Ag3 Cl4 Cs1 (space group Pm-3m, #221) by MACE-MPA-0 (machine-learned potential) => enthalpy of formation -0.7 eV/atom
galena (PbS) (space group Fm-3m, #225), (001) facet, 5.9 Å film by LDA => calculated Eg 1.5 eV; vs lab value: bulk PbS (Fm-3m): band gap 0.41 eV (powder, diffuse reflectance)